Calculated properties

According to PET-OMat-S (machine-learned potential), a 2D sheet of nickel oxide (lattice fixed to that of SnO) has a highest zone-centre vibration of the computed cell of 615.3 cm⁻¹.

According to r2SCAN+rVV10, PdNi₃GeSi₃ (space group Pm, no. 6) (uniaxially strained by +2% along [010]) has a density of states within about 0.2 eV of the Fermi level of 0.305 states/eV per atom.

According to PBE, HgZn₂Sn (space group F-43m, no. 216) (under an applied pressure of 4 GPa) (remark: doubtful) has a density of states within about 0.2 eV of the Fermi level of 0.345 states/eV per atom.

According to HSE06@PBE, GaAlSb₂ (space group R3m, no. 160) has a calculated smallest direct gap of 0.887 eV.

At the MACE-MPA-0 (machine-learned potential) level, Y₃AlO₆ (space group Cm, no. 8) shows a lowest optical phonon at the zone centre (negative if imaginary) of 94.23 cm⁻¹.

At the PBE level, cubic perovskite potassium manganese fluoride (magnetic moments reversed on every other (110) plane) (remark: doubtful: it includes the strain energy of another functional's geometry) shows an energy relative to the ferromagnetic start of -36.45 meV per Mn atom.

According to HSE06@PBE, InGa₆AlN₈ (space group Pm, no. 6) ((010) biaxial strain, ε = -1%) has a calculated smallest direct gap of 2.885 eV.

At the PBEsol level, double perovskite Sr2FeCoO6 (space group Fm-3m) shows a density of states within about 0.2 eV of the Fermi level of 0.409 states/eV per atom, a spin polarisation near the Fermi level of -62.16 % and a largest spin moment on one atom of 2.528 μB.

Measurements on Li2CoSnS4 (Pc) find a volume of 21.15 Å³/atom (296 K, diffraction). According to MACE-MPA-0 (machine-learned potential), Li₂CoSnS₄ (space group Fmm2, no. 42) has a volume of 21.1 Å³/atom.

At the r2SCAN level, Ga₃AsSb₂ (space group P3m1, no. 156) (under biaxial strain of +3% in the (0001) plane, other dimensions fixed) shows an energy relative to the unstrained cell of 19.73 meV/atom and a mean in-plane stress, positive in tension of 3.730 GPa.

Measurements on TaC (Fm-3m) find a density of 14.65 g/cm³ (cubic, single crystal, 298 K) and a = 4.453 Å (polycrystal, X-ray diffraction). According to PBEsol, rock-salt tantalum carbide (space group Fm-3m, no. 225) has a density of 14.65 g/cm³, a mean distance to the nearest neighbour of 2.219 Å, a lattice constant a of 4.439 Å and a mean distance from the Ta site to its 6 nearest neighbours of 2.219 Å.

At the HSEsol level, a 2D sheet of CrAsS₄ (strained +2.25% along both in-plane axes) (remark: not the ground state) shows a calculated band gap of 1.63 eV.

According to PBEsol, La₂TiFeO₆ (space group R-3, no. 148) ((0001) biaxial strain, ε = +2%) has a volume of 12.2 Å³/atom.

According to MS2, YTaAg₃Ga₃ (space group P-4m2, no. 115) ((110) biaxial strain, ε = +1.5%) (remark: doubtful) has a density of states within about 0.2 eV of the Fermi level of 0.504 states/eV per atom.

At the PBEsol level, a 2D sheet of Bi₂Te₂Se (strained +1% along both in-plane axes) (remark: without LO-TO splitting) shows a highest zone-center phonon frequency of 156 cm-1.

At the PBE level, Rb₂Sn₂O₅ (space group P4/mmm, no. 123) (uniaxial strain ∥ [100]: +2.4%, transverse dimensions constant) (remark: doubtful) shows a density of states within about 0.2 eV of the Fermi level of 0.121 states/eV per atom.

According to GLLB-SC, GeSi2N4 (space group P21/m) (+3% biaxial strain in the (001) plane) has a hole mass (harmonic mean over directions) of 1.211 m_e.

At the PBEsol level, Cd₄SeTe₃ (space group Cm, no. 8) shows a calculated band gap of 0.35 eV.

As measured, Bi2O3 (P21/c) has a = 5.849, b = 8.164, c = 7.504 Å (alpha, monoclinic, 300 K, synchrotron powder XRD, on the paper's own axes) and a density of 9.371 g/cm³ (α (bismite), X-ray). According to r2SCAN, bismite (bismuth oxide) has a lattice constant a of 5.882 Å, a lattice constant c of 7.498 Å, a density of 9.305 g/cm³, a mean distance to the nearest neighbour of 2.159 Å, a β of the conventional cell of 112.8 ° and a shortest distance from Bi to another atom of 2.133 Å.

At the LDA (VWN) level, a sheet of BiSbTe3 (+0.5% biaxial strain in its plane) shows a calculated band gap of 0.68 eV.

According to r2SCAN, IrPtAl₂ (space group P4/mmm, no. 123) (lattice fixed to that of CoPtAl₂) has a density of states within about 0.2 eV of the Fermi level of 0.449 states/eV per atom and a mean Fermi velocity of 4.616 10⁵ m/s.

At the MACE-MPA-0 (machine-learned potential) level, Ta₂Nb₅P₇ (space group C2/m, no. 12) shows a formation energy of -0.64 eV/atom.

At the PBE0@PBE level, LaYAl2O6 (space group P4/mmm) (+1.6% uniaxial strain along [001]) shows a calculated band gap of 5.40 eV.

According to PBEsol, TaNb₂Ru₉ (space group P-3m1, no. 164) (under biaxial strain of -2.4% in the (10-10) plane, other dimensions fixed) has a mean distance to the nearest neighbour of 2.657 Å, a shortest distance from Nb to its first shell of neighbours of 2.658 Å and a longest distance from Nb to its first shell of neighbours of 2.707 Å.

In the lab, GeS0.25Se0.75 (alloy, Pnma) shows a band gap of 1.27 eV (nanostructure, diffuse reflectance). At the PBEsol level, Ge₄SSe₃ (space group Pmmm, no. 47) shows a calculated band gap of 0.00 eV.

Experimentally, PbFe0.5Nb0.5O3 (alloy, rhombohedral perovskite, R3) has an ordered moment of 2.55 μB (polycrystal, for Fe, 4.2 K, neutron diffraction). At the PBEsol level, Pb₂FeNbO₆ (space group Pmm2, no. 25) (in the ferromagnetic phase) shows a largest spin moment on one atom of 3.293 μB.

According to PBEsol, Ta3NbC4 (space group P4/mmm) has a calculated band gap of 0.00 eV.

According to MACE-MPA-0 (machine-learned potential), Hf₂GeSiO₈ (space group I-4, no. 82) ((110) biaxial strain, ε = +3%) has a volume of 10.6 Å³/atom.

According to r2SCAN, B2 titanium aluminide has a volume of 16.0 Å³/atom.

When unstrained Mg2Ni (P6222) is measured, the volume is 17.25 Å³/atom (diffraction). At the PBE level, hexagonal Mg₂Ni (space group P6₂22, no. 180) ((11-20) biaxial strain, ε = +1.2%) shows a volume of 17.4 Å³/atom.

According to PBE, Na₂TaNbO₆ (space group R3, no. 146) ((0001) biaxial strain, ε = -1.5%) (remark: without LO-TO splitting) has a highest zone-center phonon frequency of 907 cm-1.

As measured, Cu (Fm-3m) has a bulk modulus of 140 GPa (fcc). According to PBE, copper (remark: doubtful) has a bulk modulus of 142 GPa.